First-principles data

Crystal & Space group & Method & Result & experiment \\
\hline
ordered V$_2$W$_{2.5}$Mo$_{0.5}$ & P4/mmm & r2SCAN & V$_{zz}$(Mo) 0.28 ×10²¹ V/m²; η$_Q$(Mo) 0.00; magnitude of the Mo quadrupole coupling constant 0.148 MHz; highest Mo NQR frequency 0.044 MHz & - \\
Be$_4$TeO$_7$ & F$\bar{4}$3m & r2SCAN & V$_{zz}$(Be) 0.048 ×10²¹ V/m²; η$_Q$(Be) 0.00; magnitude of the Be quadrupole coupling constant 0.061 MHz; highest Be NQR frequency 0.031 MHz; V$_{zz}$(Te) 0.00 ×10²¹ V/m² & - \\
Y$_2$Ta$_3$Ge$_4$ & P2$_1$/c & r2SCAN & V$_{zz}$(Y) -2.68 ×10²¹ V/m²; η$_Q$(Y) 0.33 & - \\
Ta2VB2 & P4/mbm & r2SCAN & V$_{zz}$(Ta) 4.41 ×10²¹ V/m²; η$_Q$(Ta) 0.05; magnitude of the Ta quadrupole coupling constant 338 MHz; highest Ta NQR frequency 72.5 MHz; V$_{zz}$(V) 0.32 ×10²¹ V/m²; η$_Q$(V) 0.00 & - \\
Sr2Pd4CuGa3 & P-4m2 & r2SCAN & V$_{zz}$(Sr) -0.72 ×10²¹ V/m²; η$_Q$(Sr) 0.12; magnitude of the Sr quadrupole coupling constant 5.28 MHz; highest Sr NQR frequency 0.880 MHz; V$_{zz}$(Cu) 1.46 ×10²¹ V/m²; η$_Q$(Cu) 0.00 & - \\
TaP & I41md & r2SCAN & V$_{zz}$(Ta) -3.11 ×10²¹ V/m²; η$_Q$(Ta) 0.02; magnitude of the Ta quadrupole coupling constant 239 MHz; highest Ta NQR frequency 51.1 MHz; V$_{zz}$(P) 0.90 ×10²¹ V/m²; η$_Q$(P) 0.06 & field gradient asymmetry 0.423 (for Ta, at 4.2 K, by nuclear quadrupole resonance, on a powder) \\
Y$_5$Rh$_4$Cu & P4/mmm & r2SCAN & V$_{zz}$(Cu) 0.70 ×10²¹ V/m²; η$_Q$(Cu) 0.00; magnitude of the Cu quadrupole coupling constant 3.74 MHz; highest Cu NQR frequency 1.87 MHz & - \\
V2MnRh3 & Cmmm & r2SCAN & V$_{zz}$(V) 0.46 ×10²¹ V/m²; η$_Q$(V) 0.57; magnitude of the V quadrupole coupling constant 0.581 MHz; highest V NQR frequency 0.120 MHz; V$_{zz}$(Mn) 0.79 ×10²¹ V/m²; η$_Q$(Mn) 0.56 & - \\
KMgCo$_2$Cl$_8$ & P$\bar{1}$ & r2SCAN+U+rVV10 & V$_{zz}$(K) -0.42 ×10²¹ V/m²; η$_Q$(K) 0.89; magnitude of the K quadrupole coupling constant 0.616 MHz; highest K NQR frequency 0.346 MHz; V$_{zz}$(Mg) 0.31 ×10²¹ V/m²; η$_Q$(Mg) 0.68 & - \\
CmAlH6 & R-3m & r2SCAN & V$_{zz}$(Al) -1.88 ×10²¹ V/m²; η$_Q$(Al) 0.00; magnitude of the Al quadrupole coupling constant 6.68 MHz; highest Al NQR frequency 2.00 MHz; V$_{zz}$(H) 0.70 ×10²¹ V/m²; η$_Q$(H) 0.71 & - \\
ZrTi$_2$Au & P4$_2$/mmc & r2SCAN & V$_{zz}$(Zr) 18.0 ×10²¹ V/m²; η$_Q$(Zr) 0.00; magnitude of the Zr quadrupole coupling constant 76.6 MHz; highest Zr NQR frequency 23.0 MHz; V$_{zz}$(Ti) 1.43 ×10²¹ V/m²; η$_Q$(Ti) 0.48 & - \\
Rb$_2$CuBr$_2$Cl$_2$ & Cmce & r2SCAN+U+rVV10 & V$_{zz}$(Cl) 14.9 ×10²¹ V/m²; η$_Q$(Cl) 0.20; magnitude of the Cl quadrupole coupling constant 29.4 MHz; highest Cl NQR frequency 14.8 MHz & - \\
Sr$_3$Pd$_4$In$_2$ & C2/m & r2SCAN & V$_{zz}$(In) 16.0 ×10²¹ V/m²; η$_Q$(In) 0.14; magnitude of the In quadrupole coupling constant 299 MHz; highest In NQR frequency 49.8 MHz & - \\
Sc$_4$TiN$_4$ & I4/m & r2SCAN & V$_{zz}$(Sc) 1.25 ×10²¹ V/m²; η$_Q$(Sc) 0.09; magnitude of the Sc quadrupole coupling constant 6.65 MHz; highest Sc NQR frequency 1.42 MHz; V$_{zz}$(Ti) 8.44 ×10²¹ V/m²; η$_Q$(Ti) 0.00 & - \\
BaSn2O2(OH)2 & P21/m & r2SCAN+rVV10 & V$_{zz}$(Ba) -10.3 ×10²¹ V/m²; η$_Q$(Ba) 0.42; magnitude of the Ba quadrupole coupling constant 58.8 MHz; highest Ba NQR frequency 30.3 MHz & - \\
AgHg2AlTe4 & I-42m & r2SCAN+rVV10 & V$_{zz}$(Ag) 3.71 ×10²¹ V/m²; η$_Q$(Ag) 0.00; V$_{zz}$(Al) 0.18 ×10²¹ V/m²; η$_Q$(Al) 0.00; magnitude of the Al quadrupole coupling constant 0.637 MHz; highest Al NQR frequency 0.191 MHz & - \\
Y2Zn16In & R3m & r2SCAN & V$_{zz}$(In) -10.6 ×10²¹ V/m²; η$_Q$(In) 0.00; magnitude of the In quadrupole coupling constant 198 MHz; highest In NQR frequency 32.9 MHz & - \\
ordered Mg$_3$In$_{0.8}$Al$_{0.2}$ & P4/mmm & r2SCAN & V$_{zz}$(Al) -0.01 ×10²¹ V/m² & - \\
NaIn$_2$VF$_6$ & R$\bar{3}$m & r2SCAN+U & V$_{zz}$(Na) -0.23 ×10²¹ V/m²; η$_Q$(Na) 0.03; magnitude of the Na quadrupole coupling constant 0.586 MHz; highest Na NQR frequency 0.293 MHz; V$_{zz}$(In) 0.27 ×10²¹ V/m²; η$_Q$(In) 0.07 & - \\
SrHgI$_2$ & R$\bar{3}$m & r2SCAN+rVV10 & V$_{zz}$(Sr) 0.63 ×10²¹ V/m²; η$_Q$(Sr) 0.00; magnitude of the Sr quadrupole coupling constant 4.65 MHz; highest Sr NQR frequency 0.775 MHz; V$_{zz}$(I) -0.64 ×10²¹ V/m²; η$_Q$(I) 0.00 & - \\
Pd$_5$Pt$_5$In$_2$ & C2/m & r2SCAN & V$_{zz}$(In) -1.93 ×10²¹ V/m²; η$_Q$(In) 0.01; magnitude of the In quadrupole coupling constant 36.0 MHz; highest In NQR frequency 6.00 MHz & - \\
K$_2$Zn$_2$O$_3$ & P2$_1$/c & r2SCAN & V$_{zz}$(K) 4.48 ×10²¹ V/m²; η$_Q$(K) 0.71; magnitude of the K quadrupole coupling constant 6.52 MHz; highest K NQR frequency 3.52 MHz; V$_{zz}$(Zn) 4.95 ×10²¹ V/m²; η$_Q$(Zn) 0.21 & - \\
ScMnPd$_{14}$ & P4/mmm & r2SCAN & V$_{zz}$(Sc) -0.43 ×10²¹ V/m²; η$_Q$(Sc) 0.00; magnitude of the Sc quadrupole coupling constant 2.30 MHz; highest Sc NQR frequency 0.493 MHz; V$_{zz}$(Mn) -0.10 ×10²¹ V/m²; η$_Q$(Mn) 0.00 & - \\
Ba$_3$Sr$_3$Sb$_2$As$_4$ & P$\bar{6}$2m & r2SCAN+rVV10 & V$_{zz}$(As) 31.7 ×10²¹ V/m²; η$_Q$(As) 0.00; magnitude of the As quadrupole coupling constant 238 MHz; highest As NQR frequency 119 MHz & - \\
BaSr$_2$Ag$_3$ & P4/mmm & r2SCAN & V$_{zz}$(Ba) -4.86 ×10²¹ V/m²; η$_Q$(Ba) 0.00; magnitude of the Ba quadrupole coupling constant 27.7 MHz; highest Ba NQR frequency 13.9 MHz; V$_{zz}$(Sr) 1.75 ×10²¹ V/m²; η$_Q$(Sr) 0.00 & - \\
Ti$_6$Sn$_2$O & I4/mmm & r2SCAN & V$_{zz}$(Sn) 1.10 ×10²¹ V/m²; η$_Q$(Sn) 0.00; V$_{zz}$(O) 0.45 ×10²¹ V/m²; η$_Q$(O) 0.00; magnitude of the O quadrupole coupling constant 0.281 MHz; highest O NQR frequency 0.084 MHz & - \\
LaFePdSb$_2$ & P2$_1$/m & r2SCAN & V$_{zz}$(La) -3.36 ×10²¹ V/m²; η$_Q$(La) 0.00; magnitude of the La quadrupole coupling constant 16.7 MHz; highest La NQR frequency 3.58 MHz; V$_{zz}$(Fe) -3.83 ×10²¹ V/m²; η$_Q$(Fe) 0.89 & - \\
RaBi$_2$Nb$_2$O$_9$ & Fmm2 & r2SCAN & V$_{zz}$(Ra) -2.95 ×10²¹ V/m²; η$_Q$(Ra) 0.74; V$_{zz}$(Bi) -56.1 ×10²¹ V/m²; η$_Q$(Bi) 0.42; magnitude of the Bi quadrupole coupling constant 573 MHz; highest Bi NQR frequency 94.1 MHz & - \\
ScInGa2 & P4/mmm & r2SCAN & V$_{zz}$(Sc) -0.48 ×10²¹ V/m²; η$_Q$(Sc) 0.00; magnitude of the Sc quadrupole coupling constant 2.56 MHz; highest Sc NQR frequency 0.548 MHz; V$_{zz}$(In) 9.83 ×10²¹ V/m²; η$_Q$(In) 0.00 & - \\
Pd$_4$PtBi$_2$ & C2/m & r2SCAN & V$_{zz}$(Bi) -19.7 ×10²¹ V/m²; η$_Q$(Bi) 0.01; magnitude of the Bi quadrupole coupling constant 201 MHz; highest Bi NQR frequency 33.5 MHz & - \\
Sm2Pd2Pb & P4/mbm & r2SCAN & V$_{zz}$(Pd) 11.9 ×10²¹ V/m²; η$_Q$(Pd) 0.07; magnitude of the Pd quadrupole coupling constant 191 MHz; highest Pd NQR frequency 57.1 MHz; V$_{zz}$(Pb) 18.3 ×10²¹ V/m²; η$_Q$(Pb) 0.00 & - \\
CaGd$_2$S$_2$F$_4$ & I4/mmm & r2SCAN & V$_{zz}$(Ca) -0.28 ×10²¹ V/m²; η$_Q$(Ca) 0.00; magnitude of the Ca quadrupole coupling constant 0.275 MHz; highest Ca NQR frequency 0.059 MHz; V$_{zz}$(Gd) 3.90 ×10²¹ V/m²; η$_Q$(Gd) 0.01 & - \\